Calculated properties

crystal & symmetry & system & method & result & measured \\
\hline
tetragonal UIr$_{2}$Si$_{2}$ & I4/mmm & no spin & r2SCAN & average volume per atom 16 Å3/atom & UIr2Si2 (P4/nmm): volume = 16.25 Å³/atom (diffraction) \\
WS2: monolayer WS2 with 4 O added and 1 S removed, structure ff47da & - & - & PBEsol & total energy change from the initial state -0.84 eV & - \\
trigonal PdAs$_{2}$O$_{6}$ & P-31m & - & r2SCAN+rVV10 & largest atomic magnetic moment 1.35 Bohr magnetons; J$_{s}$ 0.00 T; energy advantage of parallel spin alignment over the best alternative arrangement -50 meV per magnetic atom & ordered moment = 1.92 μB (for Pd, at 5 K, by neutron diffraction, on a powder) \\
+2% strained Ni$_{3}$Pd/Ni(111) surface at 220 °C & - & - & RPBE harmonic vibrations & C–O stretching wavenumber of CO adsorbed at a top site 2030 cm-1 & - \\